First-principles data

Task: estimate the r2SCAN, at 300 K with vibrations result for HfNF (P21/c).
Answer: vibrationally corrected r²SCAN volume at 300 K 12.52 Å³ per atom

Task: estimate the r2SCAN, at 300 K with vibrations result for hexagonal SnSc₂C (No. 194).
Answer: vibrationally corrected r²SCAN volume at 300 K 18.45 Å³ per atom

Task: estimate the r2SCAN, at 300 K with vibrations result for half-Heusler FeTiSb.
Answer: vibrationally corrected r²SCAN volume at 300 K 18.17 Å³ per atom

Task: estimate the r2SCAN, at 300 K with vibrations result for Sc5Si2Te2 (Cmce).
Answer: vibrationally corrected r²SCAN volume at 300 K 21.73 Å³ per atom

Task: estimate the r2SCAN, at 300 K with vibrations result for tetragonal Al₃Zr₅ (No. 140).
Answer: vibrationally corrected r²SCAN volume at 300 K 20.90 Å³ per atom

Task: estimate the r2SCAN, at 300 K with vibrations result for orthorhombic IrSc₃ (No. 62).
Answer: vibrationally corrected r²SCAN volume at 300 K 21.62 Å³ per atom

Task: estimate the r2SCAN, at 300 K with vibrations result for MgCu2-type Al₂La.
Answer: vibrationally corrected r²SCAN volume at 300 K 22.69 Å³ per atom

Q: What does r2SCAN, at 300 K with vibrations give for Cu2InAlSe4 (I-4)?
A: The vibrationally corrected r²SCAN volume at 300 K is 23.28 Å³ per atom.

Task: estimate the r2SCAN, at 300 K with vibrations result for Y3PbC (Pm-3m).
Answer: vibrationally corrected r²SCAN volume at 300 K 23.88 Å³ per atom

Q: What does r2SCAN, at 300 K with vibrations give for hexagonal Ni₆TbGe₄ (No. 187)?
A: The vibrationally corrected r²SCAN volume at 300 K is 13.62 Å³ per atom.

Task: estimate the r2SCAN, at 300 K with vibrations result for Al2Ge2O7 (C2/c).
Answer: vibrationally corrected r²SCAN volume at 300 K 11.55 Å³ per atom
Experiment gives Al2Ge2O7 (C2/c) a volume of 11.39 Å³/atom (diffraction).

Q: What does r2SCAN+rVV10, at 300 K with vibrations give for K2LiAlAs2 (Ibam)?
A: The vibrationally corrected r²SCAN volume at 300 K is 24.96 Å³ per atom.